DFT results

crystal  symmetry  system  method  result  measured
CoSn2  I4/mcm  (101) surface, 6.1 Å film  DFT-PBE  electronic DOS in a window of about ±0.2 eV centered on the Fermi energy 0.718 states/eV per atom  -
BiInNi$_{2}$(100)  Pmn2$_{1}$  4.1 Å thick film  DFT (r2SCAN)  electronic DOS in a window of about ±0.2 eV centered on the Fermi energy 0.736 states/eV per atom  -
InCsO$_{2}$(11$\bar{2}$0)  P6$_{3}$/mmc  5.1 Å thick film  DFT-PBEsol  average nearest-neighbor distance 2.267 Å; film thickness t from the outermost nuclear positions 4.694 Å; shortest interatomic distance 2.014 Å  -
CrB-type MoB(001)  -  7.7 Å thick film  DFT (r2SCAN)  work function φ 4.21 eV  -
PtNiSi  P3m1  -  DFT-PBE  computed band gap 0.00 eV  PtNiSi (P-62m): band gap 0 eV (metallic, no gap)
AgSe$_{3}$  Im$\bar{3}$m  -  MACE-MPA-0 (machine-learned potential)  modulus of rigidity (Hill average) 27.07 GPa; modulus of elasticity (Hill average) 70.69 GPa; C11 128.8 GPa; C12 26.62 GPa; C44 17.18 GPa; maximum zone-centre vibrational frequency of the computational cell 137.9 cm-1  -
PtZrSi  F$\bar{4}$3m  -  PET-OMat-S+D3(BJ) (machine-learned potential)  heat of formation -1.02 eV per atom  -
MgSn$_{3}$O$_{4}$  P$\bar{1}$  -  DFT-PBEsol  heat of formation -1.61 eV per atom  -
ZrO$_{2}$  P4$_{2}$/nmc  neutral Zr vacancy ($\mathrm{V_{Zr}}$), 48-atom simulation cell  HSE06@PBE  computed width of the largest electronic gap close to E$_{F}$ 4.040 eV; computed HOMO-LUMO gap 1.515 eV; cell spin magnetic moment 4 μ_B; largest single-site spin moment (m$_{max}$) 0.381 μ_B  undoped ZrO2 (tetragonal, P42/nmc): band gap 5.8 eV
Al$_{2}$InP$_{3}$  I$\bar{4}$m2  -  PET-OMat-S+D3(BJ) (machine-learned potential)  average volume per atom 21.8 Å³/atom  -
InAl$_{3}$PAs$_{3}$  Amm2  -  DFT-PBEsol  average distance between Al and its 4 nearest neighbours 2.453 Å  -
CdSnS3  R3m  sheet, 2 layers  PBE+D3(BJ)  average nearest-neighbor distance 2.559 Å; z$_{max}$ − z$_{min}$ of the atomic positions 14.72 Å; average interlayer spacing 8.559 Å  -